Simulation summary

Crystal & Symmetry & measured & Theory & Remark & Volume per atom [Å³ per atom] \\
\hline
intermetallic CoRu & P4/mmm, tetragonal & - & PBE & - & 12 \\
rock-salt PbTe & Fm-3m & volume 33.60 Å³/atom (diffraction) & PBE & - & 36 \\
lithium zirconium nitride (Li2ZrN2) & P-3m1, trigonal & - & PBEsol & - & 10 \\
potassium thallium bismuth sulfide (K2TlBi3S6) & C2/m, monoclinic & - & PBEsol & doubtful: it relaxed to a cell whose proportions differ from the given one's by over 8% & 26 \\
niobium gallium carbide (NbGaC2) & P-3m1, trigonal & - & PBEsol & - & 13 \\
platinum bismuth antimonide (Pt4Bi7Sb) & R3, rhombohedral & - & r2SCAN & - & 25 \\
LaScTa2O8 & I-4 & - & SevenNet-l3i5+D3(BJ) (machine-learned potential) & - & 13 \\
hafnium tin selenide (HfSnSe4) & P2/m, monoclinic & - & PBE+D3(BJ) & - & 25 \\
calcium tin copper oxide (CaSn2CuO4) & P4mm, tetragonal & - & r2SCAN+D3(BJ) & - & 14 \\
titanium vanadium silicide (TiVSi4) & F222, orthorhombic & - & MACE-MPA-0 (machine-learned potential) & - & 13 \\
intermetallic TaNbGa6 & C2/m, monoclinic & - & PBE & - & 16 \\
aluminum indium oxide (AlInO3) & R3c, rhombohedral & - & LDA & - & 10 \\
hcp Hf & - & volume 22.35 Å³/atom (diffraction) & PBE & - & 22 \\
WMoSe4 & Pmmn & - & PET-OMAD-S+D3(BJ) (machine-learned potential) & - & 19 \\
corundum-type In2S3 & - & volume 21.83 Å³/atom (diffraction) & r2SCAN & - & 22 \\
rock-salt ThN & - & volume 17.01 Å³/atom (diffraction) & MACE-MPA-0 (machine-learned potential) & - & 17 \\